Computed values

PbAl5Ni6 [Cmmm, no. 65]; r²SCAN; crystal density: 7.592 g/cm³; mean NN distance: 2.460 Å; length of lattice vector a: 4.079 Å; unit-cell parameter b: 12.35 Å; cell parameter along the c axis: 6.029 Å; mean distance d_avg of the 8 nearest atoms from the Pb site: 2.652 Å
Al5Ga3N7As [R3m, no. 160]; r²SCAN; crystal density: 4.509 g/cm³; mean NN distance: 1.936 Å; length of lattice vector a: 3.189 Å; cell parameter along the c axis: 64.87 Å; mean distance d_avg of the 4 nearest atoms from the N site: 1.935 Å
C8H21NO4Te [P-1]; rVV10; crystal density: 1.777 g/cm³; mean NN distance: 1.168 Å; length of lattice vector a: 8.482 Å; unit-cell parameter b: 8.745 Å; cell parameter along the c axis: 9.361 Å; mean distance d_avg of the 4 nearest atoms from the Te site: 1.867 Å
La3LuCu4Sn2 [Amm2]; PBEsol; crystal density: 8.121 g/cm³; mean NN distance: 2.738 Å; length of lattice vector a: 3.958 Å; unit-cell parameter b: 10.54 Å; cell parameter along the c axis: 10.61 Å; mean first-shell distance at the Cu site: 2.885 Å
InCu3AuAg [P3m1, no. 156]; r²SCAN; crystal density: 11.27 g/cm³; mean NN distance: 2.663 Å; length of lattice vector a: 4.393 Å; cell parameter along the c axis: 5.380 Å; mean distance d_avg of the 14 nearest atoms from the Ag site: 2.866 Å
Au4Zn [I4/mmm]; r²SCAN; crystal density: 16.87 g/cm³; mean NN distance: 2.780 Å; length of lattice vector a: 2.984 Å; cell parameter along the c axis: 18.87 Å; mean distance d_avg of the 12 nearest atoms from the Zn site: 2.798 Å
Ba2PbUO6 [Fm-3m]; HSE06; crystal density: 7.559 g/cm³; mean NN distance: 2.316 Å; length of lattice vector a: 8.950 Å; mean distance d_avg of the 6 nearest atoms from the Pb site: 2.417 Å
Pd3Rh [Pmmn, no. 59]; PBEsol; crystal density: 12.15 g/cm³; length of lattice vector a: 4.493 Å; unit-cell parameter b: 5.435 Å; mean distance d_avg of the 12 nearest atoms from the Pd site: 2.733 Å
NbV2B4 [Immm, no. 71]; PBEsol; crystal density: 6.274 g/cm³; mean NN distance: 1.994 Å; length of lattice vector a: 3.022 Å; unit-cell parameter b: 3.126 Å; cell parameter along the c axis: 13.34 Å; mean distance d_avg of the 6 nearest atoms from the V site: 2.251 Å
CrRbS2O8 [P-3, no. 147]; PBEsol; crystal density: 3.292 g/cm³; mean NN distance: 1.643 Å; length of lattice vector a: 4.794 Å; cell parameter along the c axis: 8.354 Å; mean distance d_avg of the 6 nearest atoms from the Rb site: 2.962 Å [lab value: a = 4.785, c = 8.368 Å (298 K, neutron powder diffraction)]
SnSr2As2 [Immm, no. 71]; r²SCAN; crystal density: 5.285 g/cm³; mean NN distance: 2.959 Å; length of lattice vector a: 4.461 Å; unit-cell parameter b: 6.727 Å; cell parameter along the c axis: 9.293 Å; mean distance d_avg of the 9 nearest atoms from the As site: 3.161 Å
CeFe2Ga3 [P6/mmm]; PBEsol (remark: doubtful); crystal density: 8.134 g/cm³; mean NN distance: 2.592 Å; length of lattice vector a: 5.195 Å; cell parameter along the c axis: 4.026 Å; mean distance d_avg of the 8 nearest atoms from the Ga site: 2.554 Å
Ni4Mo3WSe16 [C2]; r²SCAN; crystal density: 7.086 g/cm³; mean NN distance: 2.428 Å; length of lattice vector a: 10.72 Å; unit-cell parameter b: 13.97 Å; cell parameter along the c axis: 8.095 Å; β (conventional cell): 130.4 deg
InCuNiZr [F-43m, no. 216]; r²SCAN; crystal density: 8.620 g/cm³; mean NN distance: 2.739 Å; length of lattice vector a: 6.324 Å; mean distance d_avg of the 8 nearest atoms from the Ni site: 2.739 Å
C14H24CoN2O15As4 [C2/c, no. 15]; r2SCAN+rVV10; crystal density: 2.272 g/cm³; mean NN distance: 1.192 Å; β (conventional cell): 90.19 deg; mean distance d_avg of the 3 nearest atoms from the As site: 1.693 Å
Ru3CoMn2Ca3Sb6 [F222, no. 22]; PBEsol (remark: doubtful); crystal density: 7.055 g/cm³; mean NN distance: 2.683 Å; length of lattice vector a: 5.980 Å; unit-cell parameter b: 11.60 Å; cell parameter along the c axis: 17.95 Å; mean first-shell distance at the Sb site: 2.613 Å
C6H9AlF3NO [P21/c, no. 14]; r2SCAN+D3(BJ); crystal density: 1.602 g/cm³; mean NN distance: 1.206 Å; unit-cell parameter b: 7.499 Å; mean distance d_avg of the 4 nearest atoms from the Al site: 1.761 Å
Zn2KCsP2 [P-3m1, no. 164]; PBEsol; crystal density: 3.949 g/cm³; mean NN distance: 2.750 Å; length of lattice vector a: 4.057 Å; cell parameter along the c axis: 10.76 Å; mean distance d_avg of the 3 nearest atoms from the P site: 2.342 Å
ScMg2O4 [I4/mmm, no. 139]; r²SCAN; crystal density: 3.045 g/cm³; mean NN distance: 1.928 Å; length of lattice vector a: 3.997 Å; cell parameter along the c axis: 10.76 Å; mean distance d_avg of the 6 nearest atoms from the Sc site: 2.022 Å
AlCuRh [Fmmm, no. 69]; PBEsol; crystal density: 6.884 g/cm³; mean NN distance: 2.478 Å; length of lattice vector a: 5.610 Å; unit-cell parameter b: 7.914 Å; cell parameter along the c axis: 8.408 Å; mean distance d_avg of the 9 nearest atoms from the Cu site: 2.688 Å
L10 VPt; PBEsol; crystal density: 14.77 g/cm³; mean NN distance: 2.672 Å; length of lattice vector a: 2.672 Å; cell parameter along the c axis: 3.874 Å; mean distance d_avg of the 12 nearest atoms from the V site: 2.695 Å [lab value: a = 2.694, c = 3.88 Å (diffraction)]
Li3Ni12Co [P4/mmm, no. 123]; r²SCAN; crystal density: 7.722 g/cm³; mean NN distance: 2.451 Å; length of lattice vector a: 3.485 Å; cell parameter along the c axis: 13.89 Å; mean distance d_avg of the 12 nearest atoms from the Li site: 2.464 Å
silver antimony sulfide [Pma2, no. 28]; rev-vdW-DF2; crystal density: 5.591 g/cm³; mean NN distance: 2.503 Å; length of lattice vector a: 5.489 Å; unit-cell parameter b: 5.503 Å; cell parameter along the c axis: 5.777 Å; mean first-shell distance at the S site: 2.617 Å [lab value: AgSbS2 (miargyrite, C2/c): density = 5.25 g/cm³ (specific gravity of mineral)]
Hf3VS7Se [P3m1, no. 156]; rVV10; crystal density: 5.609 g/cm³; mean NN distance: 2.540 Å; length of lattice vector a: 3.612 Å; cell parameter along the c axis: 23.31 Å; mean distance d_avg of the 6 nearest atoms from the Hf site: 2.576 Å